Calculations on AlGe3Mo3Si2 [C2, #5] with r2SCAN, with independent particles yield an Im(ñ) of the film at 365 nm of 2.37 and a film refractive index at 365 nm of 3.98. Calculations on sodium cadmium phosphate [Pnma, #62] with HSE06 yield a calculated Eg of 5.0 eV. Calculations on AsSe2 [C2/m, #12] with r²SCAN yield an enthalpy of formation of 0.0 eV/atom. Calculations on Tm6BiO12 [R-3] with r²SCAN (remark: 4f moments left out) yield a max. atomic moment of 0.16 μ_B, a magnetisation μ0M of 0.05 T, a Fermi-level spin polarization magnitude of 100 % and an E(lowest non-FM order) − E(FM) of 13 meV per magnetic atom. With r²SCAN, we obtain for AgScV2Te4 [P2/m] a ρ of 6.41 g/cm³, an E_compound − E_competing phases of 34 meV atom⁻¹ and an E_coh per atom of 3.92 eV/atom. Calculations on the (110) surface of BeGeN2 [I-42d] with r2SCAN+rVV10 yield an ionization potential of 6.2 eV. Calculations on Ge7Se8 [Amm2, #38] with HSE06 yield a calculated Eg of 0.8 eV. With r2SCAN+rVV10, we obtain for RbS2Ta [P63/mmc, #194] an enthalpy of formation of -1.3 eV/atom. Calculations on the (001) surface of MgGaAlO4 [Imma] with r²SCAN yield a γ_surf of 1.7 J/m^2. With r²SCAN, we obtain for aluminum monosulfide [P2/m, #10] (temperature: 300) a κph ∥ c (300 K, BTE, r2SCAN) of 1.56 W m⁻¹ K⁻¹. Measurements on Cr2Zr (phase not stated) find a density of 6.8 g/cm³. With r²SCAN, we obtain for Cr2Zr [I41/amd, #141] a ρ of 6.45 g/cm³, an E_compound − E_competing phases of 120 meV atom⁻¹, an E_coh per atom of 4.09 eV/atom and a D(EF) of 0.76 per eV per atom. With r2SCAN+rVV10, we obtain for GeIr4LaSb9Sn2 [P1, #1] an enthalpy of formation of -0.5 eV/atom. Calculations on Ag2FeO12P3Zn2 [Cc, #9] (element: Ag) with harmonic phonons (r2SCAN+U, with PBEsol+U's Born charges) yield a minimum Γ-point optical phonon frequency using r2SCAN with a Hubbard U correction (imaginary modes negative) of 40 cm-1, a r2SCAN+U maximum zone-center phonon frequency without the nonanalytic correction of 1101 cm-1, a r2SCAN+U frequency of the lowest cell-doubling zone-boundary phonon (imaginary modes listed as negative) of 38 cm-1, a wavenumber of the largest imaginary mode at the r²SCAN+U level (written as negative, 0 if absent) of 0 cm-1, a phonon ω_max (r2SCAN+U) of 1127 cm-1 and a ⟨ωph⟩ (r2SCAN+U) of 432 cm-1. With r2SCAN+rVV10, we obtain for CdCs2Se4Si [C2/c, #15] (temperature: 300) a largest eigenvalue of κ_lat (r2SCAN, phonon BTE, T = 300 K) of 0.37 W m⁻¹ K⁻¹, a directionally averaged lattice thermal conductivity κl at 300 K for a monoisotopic composition (Peierls–Boltzmann equation, r2SCAN) of 0.33 W m⁻¹ K⁻¹, a r2SCAN BTE 4ph share of heat-carrying phonon scattering at T = 300 K of 15.4 %, a κ-weighted median phonon MFP (r2SCAN, BTE, 300 K) of 14.2 nm, a κL along a at 300 K (BTE, r2SCAN) of 0.37 W m⁻¹ K⁻¹ and a κph(300 K) parallel to b from the Peierls–Boltzmann equation at the r²SCAN level of 0.36 W m⁻¹ K⁻¹. Measurements on SnCl2 (Pnma) find a volume of 26.49 Å³/atom (diffraction). With r2SCAN+rVV10, we obtain for SnCl2 [P-3m1] a volume of 30 Å³/atom. Calculations on Al2FeMn [Fm-3m, #225] (no spin) with r²SCAN yield a volume of 12 Å³/atom.